With DFT (PBE), we obtain for a (1 0 0)-oriented body-centered tetragonal ZnO surface (11.1 Å film) an ionization potential of 5.49 eV. When ZnO (P63mc) is measured, the ionisation energy is 7.82 eV (photoemission threshold).
Calculations on a (1 0 0)-oriented t-ZrO2 surface (5.4 Å film) with DFT (PBE) yield an E_surf of 1.57 J m-2. Experiment gives ZrO2 (tetragonal, P42/nmc) a mean surface energy of 0.9 J/m² (powder, nanostructure, surface enthalpy, nanocrystalline, area from XRD crystallite size, oxide melt solution calorimetry).
With DFT (PBEsol), we obtain for the (11-20) surface of CuZn (R-3m) (5.3 Å film) a work function of 4.35 eV.
With DFT (PBE), we obtain for a (100)-oriented film of NbAl3 (about 8 Å thick) a work function of 4.33 eV.
Calculations on a nanosheet of SnSSe (C2/m, monoclinic) (2 layers) with PBE+D3(BJ) (remark: doubtful) yield an electron band mass of 0.34 m₀.
With DFT (PBEsol), we obtain for a (1 1 0)-oriented TaNbC2 surface (P4/mmm, tetragonal) (4.4 Å film) an E_surf of 1.91 J m-2.
Calculations on a nanosheet of 3R-MoTe2 (2 layers) with HSE06@PBE (remark: doubtful) yield an ionization potential of 4.88 eV. Measurements on MoTe2 (P63/mmc) find an ionisation energy of 4.9 eV ((0001) face, photoemission).
Calculations on LiBiO3 (R-3, rhombohedral) with r2SCAN+rVV10 yield a bulk modulus B0 of 75 GPa.
With DFT (PBEsol), we obtain for the neutral niobium vacancy (V_Nb) in Hf2NbCN2 (P3m1, trigonal) (24-atom cell, from the pure elements) a formation energy E_f of 3.46 eV.
With DFT (PBE), we obtain for a (10-10)-oriented CrMnTe2 surface (P-3m1, trigonal) (10.6 Å film) a near-Fermi-level density of states (DOS, window half-width ≈ 0.2 eV) of 0.551 states/eV per atom, a spin polarisation in the vicinity of the Fermi level of -3.94 % and a highest spin moment of any atom of 4.125 Bohr magnetons.
Calculations on Al4P3As (Amm2, orthorhombic) with rVV10 yield a calculated max. energy gap near EF of 1.384 eV and a calculated energy of the lowest unoccupied state relative to the highest occupied state of 1.384 eV.
Calculations on the neutral nitrogen vacancy (V_N) (next to 4 Si) in GeSi5N8 (R-3m, rhombohedral) (28-atom cell, from the pure elements) with DFT (PBE) yield a formation energy E_f of 4.93 eV.
Calculations on the neutral lithium vacancy (V_Li) (site 2 of 2) in hexagonal LiO (P63/mmc, hexagonal) (32-atom cell) with DFT (r2SCAN) yield a mean radial displacement of the defect's first coordination shell (positive outward) of 0.012 angstrom and a maximum host-atom displacement of 0.092 angstrom.
Calculations on bcc Sr with DFT (PBEsol) yield a cell volume per atom of 50.8 Å^3/atom. In the lab, Sr (Fm-3m) shows a volume of 56.32 Å³/atom (diffraction).
Calculations on IrNi2Cu (Pmmm, orthorhombic) with DFT (PBE) (remark: doubtful) yield a net magnetization of 0.23 μB/atom.
Calculations on BiSb3SeTe5 (Cm, monoclinic) with DFT (PBE) yield a cell parameter a of 21.22 angstrom, a unit-cell edge length b of 4.312 angstrom, a unit-cell edge length c of 7.479 angstrom, a ρ_calc of 6.310 g/cm³, a mean nearest-neighbour (NN) spacing of 2.996 angstrom and a conventional-cell β of 96.77 degrees.
Calculations on a (1 1 0)-oriented CoNiSi2 surface (Pmm2, orthorhombic) (6.6 Å film) with DFT (PBE) yield a net magnetization of 0.01 μB/atom.
With HSE06@PBE, we obtain for a (11-20)-oriented CuPt-ordered Ga2PAs surface (5.8 Å film) an electron affinity χ of 4.73 eV.
Calculations on the (100) surface of RuCuAl4 (P4/nmm) (8.3 Å film) with DFT (PBE) yield a mean nearest-neighbour (NN) spacing of 2.459 angstrom, a distance between the top and bottom atomic planes of the slab of 7.264 angstrom and a min. internuclear distance of 2.409 angstrom.
With DFT (PBEsol), we obtain for the (010) surface of FeCoB2 (Pmc21) (11.8 Å film) a work function of 4.52 eV.
Calculations on a (1 0 0)-oriented MoGeSi surface (I4mm, tetragonal) (8.2 Å film) with DFT (PBEsol) (remark: doubtful: it includes the strain energy of another functional's geometry) yield an E_surf of 2.52 J m-2.
With DFT (PBE), we obtain for a germanium-for-aluminum substitution (Ge_Al) (site 2 of 2) in InAl2P3 (P3m1, trigonal) (1 in 8) (remark: doubtful: the moment doesn't fit the electron count, so bands are partly filled on this k-mesh) a calculated max. energy gap near EF of 0.223 eV and a calculated energy of the lowest unoccupied state relative to the highest occupied state of 0.000 eV.
Calculations on the (010) surface of Ga3Sb2P (Imm2) (12.5 Å film) with DFT (PBEsol) yield an ionization potential of 4.52 eV.
With PET-MAD-S 1.6+D3(BJ) (machine-learned potential), we obtain for a nanosheet of ZrMo2O8 (P-3m1, trigonal) (1 layer) a cleavage energy of 0.50 J m-2.